Calculated properties

Within HSE06, CdZn4O5 (I-4m2) is found to have a cell volume per atom of 13 A^3/atom.

Within r²SCAN, Cu12PZr12 (F-43m) (without spin polarization) is found to have a cell volume per atom of 17 A^3/atom.

PbSe3Te (Pnma) was studied in r²SCANh, where its cell volume per atom equals 29 A^3/atom.

B6Co20V3 (Fm-3m) was studied in r²SCAN, where its cell volume per atom equals 10 A^3/atom.

Cu2CdGeTe3S (Cm) was studied in HSE06+D3, where its cell volume per atom equals 25 A^3/atom.

Within r²SCANh, Cu16Ge8Hg7S32Sn (Cm) is found to have a cell volume per atom of 20 A^3/atom.

CdMg2S4Zn (Pmn21) was studied in r²SCAN+rVV10, where its cell volume per atom equals 22 A^3/atom.

Al3CTa5 (P63/mcm) was studied in LDA, where its cell volume per atom equals 15 A^3/atom.

Within r²SCAN+U, MoNi16O48Sr15 (P1) is found to have a cell volume per atom of 12 A^3/atom.

Within r²SCAN+rVV10, K5AuAs2 (P63/mmc) is found to have a cell volume per atom of 33 A^3/atom. Experiment gives it a volume of 34.15 Å³/atom (diffraction).

Within r²SCAN, AlCu2Zr2 (Cmmm) is found to have a cell volume per atom of 17 A^3/atom.

Within HSE06, NaHoHf2O6 (Imm2) is found to have a cell volume per atom of 13 A^3/atom.

Within r²SCAN, MnN2W (Pbcm) is found to have a cell volume per atom of 10 A^3/atom.

Within r²SCAN, O48Si23V (P1) is found to have a cell volume per atom of 24 A^3/atom.

Ce3Cu3Sb4 (I-43d) was studied in r²SCAN, where its cell volume per atom equals 24 A^3/atom.

SSeZn2 (P-4m2) was studied in HSE06+D3, where its cell volume per atom equals 21 A^3/atom.

Within HSEsol, Tl24Hg7BeBr40 (I-4m2) is found to have a cell volume per atom of 31 A^3/atom.

Within r²SCAN+rVV10, GeSc3Te2 (Immm) is found to have a cell volume per atom of 24 A^3/atom.

alpha-strontium carbodiimide was studied in r²SCAN+rVV10, where its cell volume per atom equals 16 A^3/atom. In the lab, SrCN2 (R-3m) shows a volume of 17.12 Å³/atom (293 K, diffraction).

Within r²SCAN, Ca7FeO48Ru16 (P-31m) is found to have a cell volume per atom of 12 A^3/atom.

Within r²SCAN, Ag16Cu8P7Se32Tc (P1) is found to have a cell volume per atom of 23 A^3/atom.

Within r²SCAN, Ga4In2O9 (P-3c1) is found to have a cell volume per atom of 11 A^3/atom.

Within r²SCAN+rVV10, Cu3Pd5 (Cmmm) is found to have a cell volume per atom of 14 A^3/atom.

Within r²SCAN, AlCoFe4 (P4/mmm) is found to have a cell volume per atom of 12 A^3/atom.